r2SCAN meta-GGA predicts that Sr2NiSi2 (P21/m) (remark: the magnetic order is undecided) has a net magnetic moment μ of 0.00 μB/atom. r2SCAN+rVV10 predicts that the (001) surface of CsSnI3 (P4/mbm) has a surface formation energy of 0.20 J/m². a hybrid's calculation of manganese's light (HSE06 ΔSCF on r2SCAN+U's structure, scaled to measurement) gives cubic Ag2Br4Zn (Fd-3m) a luminescence energy of divalent manganese of 2.35 eV. r2SCAN meta-GGA predicts that the trigonal Ba6CuPd (10-10) surface (P-31c) (another cut) has a surface formation energy of 0.44 J/m². GW (G₀W₀@r2SCAN) gives spinel Na2O4W a theoretical band-gap energy of 7.87 eV. r2SCAN meta-GGA gives hexagonal B4Hf3Pt (P-6m2) a G-modulus of 120 GPa and an elastic modulus of 306 GPa. r2SCAN meta-GGA gives the (001) surface of BaCa2Ru2O7 (Cmc21) a surface formation energy of 1.12 J/m². HSE06 hybrid DFT gives Zr5TiMo12O47Se (P1) a theoretical band-gap energy of 2.55 eV.